{"formula": "V2C (vanadium hemicarbide)", "sg": "P-3m1", "xc": "DFT-PBEsol", "compression modulus [GPa]": 235}
{"formula": "Ca2MnSbO6", "sg": "C2/m", "xc": "DFT-PBEsol", "remark": "not the ground state", "compression modulus [GPa]": 145}
{"formula": "SiSe2 (silicon(IV) selenide)", "sg": "P-3m1", "xc": "optB88-vdW", "compression modulus [GPa]": 39}
{"formula": "ordered RbSbTe0.5Se1.5", "sg": "P1", "xc": "MACE-MPA-0 (machine-learned potential)", "compression modulus [GPa]": 12}
{"formula": "Nb-Bi compound Nb5Bi", "sg": "Cmmm", "xc": "PET-OMat-S (machine-learned potential)", "compression modulus [GPa]": 154}
{"formula": "barium nickel silver oxide Ba4NiAgO8", "sg": "Cmmm", "xc": "SevenNet-0 (machine-learned potential)", "compression modulus [GPa]": 69}
{"formula": "barium bismuth nitride BaBiN3", "sg": "Pm-3m", "xc": "DFT-PBEsol", "compression modulus [GPa]": 97}
{"formula": "Ba3SrNi2P2O12", "sg": "P-4m2", "xc": "CHGNet 0.3.0 (machine-learned potential)", "compression modulus [GPa]": 155}
{"formula": "Ru-Ni compound Ru4Ni5", "sg": "I4/mmm", "case": "same cell size and shape as Fe4Ni5", "xc": "DFT-r2SCAN", "compression modulus [GPa]": 361}
{"formula": "Cs3SO4F", "sg": "I4/mcm", "xc": "SevenNet-0 (machine-learned potential)", "compression modulus [GPa]": 22}
{"formula": "ZnInSiN3", "sg": "Cc", "xc": "PET-OMAD-S (machine-learned potential)", "compression modulus [GPa]": 171}
{"formula": "Cd6SSe2Te3", "sg": "Pm", "xc": "PET-OMAD-S (machine-learned potential)", "compression modulus [GPa]": 46}
{"formula": "Nb-V-Cr compound Nb2VCr", "sg": "P4/mmm", "case": "same cell size and shape as Nb2VMo", "xc": "MACE-MPA-0 (machine-learned potential)", "compression modulus [GPa]": 128}
{"formula": "GaAl7P2As6", "sg": "Pm", "xc": "PET-OMAD-S (machine-learned potential)", "compression modulus [GPa]": 70}
{"formula": "Pt-Pb compound Pt2Pb3", "sg": "P-3m1", "xc": "HSE12s", "compression modulus [GPa]": 78}
{"formula": "Ta-W-Ir-Rh compound TaWIrRh5", "sg": "Amm2", "xc": "DFT-PBEsol", "compression modulus [GPa]": 318}
{"formula": "Ir-Ni compound Ir3Ni4", "sg": "Imm2", "xc": "SevenNet-0 (machine-learned potential)", "compression modulus [GPa]": 264}
{"formula": "ruthenium gallium boride Ru3Ga2B2", "sg": "Cmmm", "xc": "DFT-r2SCAN", "compression modulus [GPa]": 244}
{"formula": "Sc-Co-Sn compound Sc4Co2Sn5", "sg": "C2/m", "xc": "MACE-MPA-0 (machine-learned potential)", "compression modulus [GPa]": 71}
{"formula": "Ru-Au compound Ru5Au", "sg": "P4/mmm", "xc": "DFT-r2SCAN", "compression modulus [GPa]": 277}
{"formula": "B2 neptunium monoarsenide", "xc": "rVV10", "compression modulus [GPa]": 86, "observed": "NpAs (Fm-3m): bulk modulus = 70 GPa (high-pressure X-ray diffraction)"}
{"formula": "Rh-Ga compound RhGa2", "sg": "Fm-3m", "case": "same cell size and shape as RhSn2", "xc": "DFT (LDA)", "compression modulus [GPa]": 23}
{"formula": "Y3Sb2Se", "sg": "Immm", "xc": "DFT-PBEsol", "compression modulus [GPa]": 71}
{"formula": "Ti-Rh-Al compound Ti2RhAl3", "sg": "Cmmm", "xc": "MACE-MPA-0 (machine-learned potential)", "compression modulus [GPa]": 143}
{"formula": "barium lead telluride BaPbTe2", "sg": "P4/mmm", "xc": "vdW-DF-C09", "compression modulus [GPa]": 35}
{"formula": "In3GaN3Sb", "sg": "Amm2", "xc": "DFT-HSE06", "compression modulus [GPa]": 93}
{"formula": "ordered Hf0.5Ti0.5ZrO", "sg": "P1", "xc": "MACE-MPA-0 (machine-learned potential)", "compression modulus [GPa]": 179}
{"formula": "Co2Pb5", "sg": "R-3m", "xc": "DFT-r2SCAN", "compression modulus [GPa]": 68}
{"formula": "BaSrSbBr", "sg": "R3m", "xc": "rev-vdW-DF2", "compression modulus [GPa]": 24}
{"formula": "B2 uranium monobismuthide", "xc": "DFT-r2SCAN", "compression modulus [GPa]": 69}
{"formula": "Hf-Pd-Pb compound HfPdPb", "sg": "F-43m", "xc": "DFT-PBEsol", "compression modulus [GPa]": 126}
{"formula": "NaLuTe2", "sg": "P63/mmc", "xc": "CAM-B3LYP+SOC", "compression modulus [GPa]": 32}